Calculated properties

Substitutional Ag on the Nb site (site 3 of 3) in 4Ha-NbSe2 (1/12 substitution) was studied in rVV10, where its substitution energy equals 3.44 eV.

Bi substituting for Te (site 2 of 3) in Cd5ZnSe3Te3 in P3m1 (1 in 9) was studied in r2SCAN, where its substitution energy equals 2.18 eV.

Substitutional In on the Al site in Al2GaZnMg in I4mm, no. 107 (1/10 substitution) was studied in r2SCAN, where its substitution energy equals 0.41 eV.

Sb substituting for As in LaPdAs in P63/mmc (1 in 8) was studied in PBEsol, where its substitution energy equals 0.54 eV.

IrTi3 in Fm-3m, no. 225 was studied in r2SCAN, where its lattice constant a equals 6.263 Å, its density equals 9.078 g/cm³, its mean distance to the nearest neighbour equals 2.712 Å and its shortest distance between two atoms equals 2.712 Å.

Be substituting for Ga (site 2 of 3) in InGa2As3 in Pmm2 (1 in 8) was studied in PBEsol (remark: doubtful), where its substitution energy equals 0.66 eV.

Within HSE06, Ti5Al in Cmmm is found to have a bulk modulus of 123 GPa.

Within HSE06, La5Ag2Sn in I4/mcm is found to have a density of states within about 0.4 eV of the Fermi level of 0.969 states/eV per atom.

Within r²SCAN+rVV10, NbScSi (100) in P4/nmm, no. 129 (slab thickness = 9.6 Å) is found to have a density of states within about 0.2 eV of the Fermi level of 1.052 states/eV per atom.

Within r²SCAN0, columbite-type SnO2 is found to have a computed band gap of 4.41 eV. Experiment gives SnO2 (Pbcn) a band gap of 3.74 eV (film, optical transmission).

A sheet of Po2Bi2S in R-3m, no. 166 (2L) was studied in r²SCAN+rVV10, where its mean electron effective mass equals 0.06 m_e.

Within r2SCAN, In substituting for Zn in defect chalcopyrite ZnGa2Se4 in I-4 (1 in 5) is found to have a lattice constant a of 5.650 Å, a lattice constant c of 10.93 Å, a mean distance from the doped site to its 4 nearest neighbours of 2.706 Å and a change in volume per atom of 2.973 %.

Ti3HfAs2P2 (11-20) in P3m1, no. 156 (slab thickness = 5.3 Å) was studied in r2SCAN, where its mean distance to the nearest neighbour equals 2.401 Å, its distance between the film's outermost nuclei equals 3.975 Å and its shortest distance between two atoms equals 2.314 Å.

Cd substituting for Al in TiCu2Al in Fm-3m (1 in 8) was studied in PBEsol, where its substitution energy equals 0.84 eV.

Zn2CuRu (10-10) in R-3m, no. 166 (slab thickness = 7.7 Å) was studied in r²SCAN+D3(BJ) (remark: doubtful: it includes the strain energy of another functional's geometry), where its surface energy equals 2.03 J/m2.

Substitutional S on the P site (site 2 of 5) in AlIn6P5Sb2 in R3m, no. 160 (with 20% sulfur) was studied in LDA (remark: doubtful), where its net spin moment of the cell equals 0.073 μB and its largest spin moment on one atom equals 0.052 μB.

Within EAM (force field), B2 AlCo is found to have a longitudinal speed of sound in a polycrystal of 5.613 km/s, a transverse speed of sound in a polycrystal of 2.358 km/s and an elastic Debye temperature of 337.0 K. When it is measured, the Debye temperature is 630 K (calorimetric, adiabatic low-temperature calorimetry).

GaPtZrLi in F-43m, no. 216 was studied in PBEsol, where its volume equals 15.4 Å³/atom.

Within mBJ, Pb2SrC3O9 in C2, no. 5 is found to have a hole mass (harmonic mean over directions) of 2.857 m_e.

Within PBEsol, a (110) film of Nb2IrPd (about 8 Å thick, with Ta for the outermost Nb) is found to have a density of states within about 0.2 eV of the Fermi level of 0.850 states/eV per atom.

CdK2SiTe4 (100) in I-42m, no. 121 (slab thickness = 12.7 Å) was studied in LDA (remark: doubtful: it includes the strain energy of another functional's geometry), where its surface energy equals 0.27 J/m2.

AlV4B5 in Amm2, no. 38 was studied in r2SCAN, where its density equals 4.979 g/cm³, its mean distance to the nearest neighbour equals 2.031 Å, its lattice constant a equals 2.955 Å, its lattice constant b equals 3.017 Å, its lattice constant c equals 21.31 Å and its mean distance from B to its 2 nearest neighbours equals 1.831 Å.

Within PBEsol, CuPdAsO in P4/nmm, no. 129 is found to have a bulk modulus of 96 GPa.

The (11-20) surface of Ti4InSnC2 in P-6m2 (7.8 Å film) was studied in r2SCAN, where its density of states within about 0.2 eV of the Fermi level equals 0.616 states/eV per atom.

NiCu3Se4 in P-43m, no. 215 was studied in r2SCAN, where its density of states within about 0.4 eV of the Fermi level equals 0.809 states/eV per atom, its shear modulus (Hill average) equals 12.43 GPa, its Young's modulus (Hill average) equals 32.38 GPa, its elastic constant C11 equals 42.62 GPa, its elastic constant C12 equals 19.76 GPa and its elastic constant C44 equals 13.14 GPa.

Within PBEsol, substitutional Ga on the B site in AlB2-type ZrB2 in P6/mmm, no. 191 (1/16 substitution) is found to have a substitution energy of 2.72 eV.

Within r2SCAN, a neutral V-on-Nb antisite (next to 12 Nb, 1 Pt and 1 V) in Nb6VPt in I4/mmm (32-atom cell) is found to have a mean outward shift of the defect site's first shell of neighbours of -0.023 Å and a largest shift of a host atom of 0.037 Å.

YCaO2Cl in C2/m, no. 12 was studied in r²SCAN+D3(BJ)-ATM, where its volume equals 18.7 Å³/atom.

Substitutional Ta on the Cr site in K2MgH4Cr2O10 in P-1, no. 2 (1/6 substitution) was studied in r²SCAN+rVV10, where its net spin moment of the cell equals 1 μB and its largest spin moment on one atom equals 0.780 μB.

orthorhombic perovskite VScO3 (001) (slab thickness = 5.0 Å) was studied in PBEsol (remark: doubtful: the result may have an error that comes from the set-up or the analysis), where its largest spin moment on one atom equals 1.424 μB.

Mo4W4Nb3Ta3 in Cmmm, no. 65 was studied in r2SCAN, where its density equals 13.86 g/cm³, its mean distance to the nearest neighbour equals 2.727 Å, its lattice constant a equals 4.589 Å, its lattice constant b equals 31.64 Å, its lattice constant c equals 3.202 Å and its mean distance from Ta to its 8 nearest neighbours equals 2.810 Å.

Within r²SCAN+rVV10, substitutional Mn on the Ni site in NiHf4Si in I422, no. 97 (1/4 substitution) (remark: doubtful: the average over energy may be far from the value at the Fermi level itself, and can even change the other way) is found to have a density of states within about 0.4 eV of the Fermi level of 0.968 states/eV per atom.